Simulation summary

According to DFT-PBE, PbSnO3 (space group Amm2) (-3% uniaxial strain along [001]) has a volume per atom of 14.0 Å³ per atom. Measurements on unstrained PbSnO3 (Fd-3m) find a volume of 15.39 Å³/atom (diffraction).